crystal  space group  case  functional  volume [Å³ per atom]  experiment
Lu₃ScN₂O₃  Cm, monoclinic  -  SevenNet-l3i5 (machine-learned potential)  14.3  -
Mo₃Ir  Pm3̄n, cubic  under 7.5 GPa  BEEF-vdW  15.2  -
Sn₂PtS₄Se₂  C2/m, monoclinic  (100) biaxial strain, ε = -0.5%  PET-OMat-S+D3(BJ) (machine-learned potential)  21.9  -
HgF2  Fm-3m  -  r2SCAN  14.3  volume 14.17 Å³/atom (diffraction)